Simulation summary

Formula, Space group, System, Theory, V/N [Å^3/atom], experiment
tetragonal RbAlF4, "P4/mmm, tetragonal", -, r²SCAN+rVV10, 13.8, volume = 14.07 Å³/atom (diffraction)
herzenbergite (SnS), -, -, r²SCAN, 25.5, volume = 24.19 Å³/atom (diffraction)
cubic Ba2SrCa, "Fm-3m, cubic", -, r²SCAN, 57.5, -
hexagonal BaAgP, "P6_3/mmc, hexagonal", -, r²SCAN, 26.2, volume = 25.76 Å³/atom (diffraction)
orthorhombic Ca(SCN)2, "Pnnm, orthorhombic", -, r²SCAN, 20.3, Ca(SCN)2 (C2/c): volume = 17.37 Å³/atom (diffraction)
trigonal LuScAl2O6, "P-3m1, trigonal", -, r²SCAN, 10.8, -
tetragonal NaAlS2, "I-4m2, tetragonal", -, r²SCAN, 20.3, -
Rb2KYF6, R-3, -, r²SCAN, 19.8, -
tetragonal Cs2Al[B(OH)4](OH)4, "P-4, tetragonal", -, r²SCAN, 11.9, -
rhombohedral Li2Mg2PN, "R-3m, rhombohedral", -, r²SCAN+rVV10, 14.2, -
monoclinic CaMg2GaN3, "Cm, monoclinic", -, r²SCAN, 13.5, -
orthorhombic CsTaMoO6, "Imma, orthorhombic", spin polarisation off, r²SCAN, 15.6, -